1. rhombohedral GeTe: DFT (r2SCAN) calculated band gap E_g 0.61 eV [experimental value: band gap = 0.6 eV (distorted rock salt)]
2. MgO in Fm-3m, +1.2% biaxial strain in the (001) plane: HSE06@PBE calculated band gap E_g 6.27 eV [experimental value: unstrained MgO (Fm-3m): band gap = 7.7 eV (direct, optical)]
3. tetragonal Ni₂CaSi₂ in I4/mmm, fixed LaNi₂Si₂ cell: DFT (LDA) calculated band gap E_g 0.00 eV
4. c-BN, -3% [110] uniaxial strain, lateral dimensions fixed: GW (G0W0 from PBE) calculated band gap E_g 5.85 eV [experimental value: unstrained BN (cubic, F-43m): band gap = 6.4 eV]
5. Hf2CB in R-3m, on the lattice of Hf2CN: DFT-PBEsol calculated band gap E_g 0.00 eV
6. cubic BeTe in F4̄3m, -0.8% isotropic strain within the (001) plane: GW (G0W0 from PBE) calculated band gap E_g 2.67 eV [experimental value: unstrained BeTe (F-43m): band gap = 2.8 eV]
7. hexagonal IrAg₃ in P6̄m2: DFT-PBE calculated band gap E_g 0.00 eV
8. ZnTe in F-43m: HSE06@PBE calculated band gap E_g 2.20 eV [experimental value: band gap = 2.39 eV (2 K)]
9. B2 MgAg in Pm-3m: rSCAN calculated band gap E_g 0.00 eV [experimental value: band gap = 0 eV (metallic, no gap)]
10. trigonal ordered Cd₀.₅Mg₀.₅Te in P3m1: DFT (r2SCAN) calculated band gap E_g 1.90 eV
11. cubic Rb₂Te in Fm3̄m, fixed Rb₂Se cell: DFT-PBEsol calculated band gap E_g 2.16 eV [experimental value: unstrained Rb2Te (phase not stated): band gap = 3.3 eV]
12. hexagonal LiO, +3% isotropic strain within the (112̄0) plane: HSE06@PBE calculated band gap E_g 4.22 eV [experimental value: unstrained LiO (P63/mmc): optical gap = 3.0 eV (powder, 295 K, UV/Vis diffuse reflectance)]
13. antifluorite Na₂S in Fm3̄m, +2% (001) biaxial strain, out-of-plane dimension fixed: HSE06@PBE calculated band gap E_g 3.33 eV
14. rock-salt BaSe in Fm-3m, -0.5% uniaxial strain along [110]: PBEsol+SOC calculated band gap E_g 1.61 eV [experimental value: unstrained BaSe (Fm-3m): band gap = 3.58 eV]
15. cubic SrF2 in Fm-3m, at 3 GPa: HSE06@PBE calculated band gap E_g 9.35 eV
16. cubic SrS in Fm3̄m, fixed CaS cell: DFT (r2SCAN) calculated band gap E_g 2.45 eV [experimental value: unstrained SrS (face-centred cubic, Fm-3m): band gap = 4.3 eV]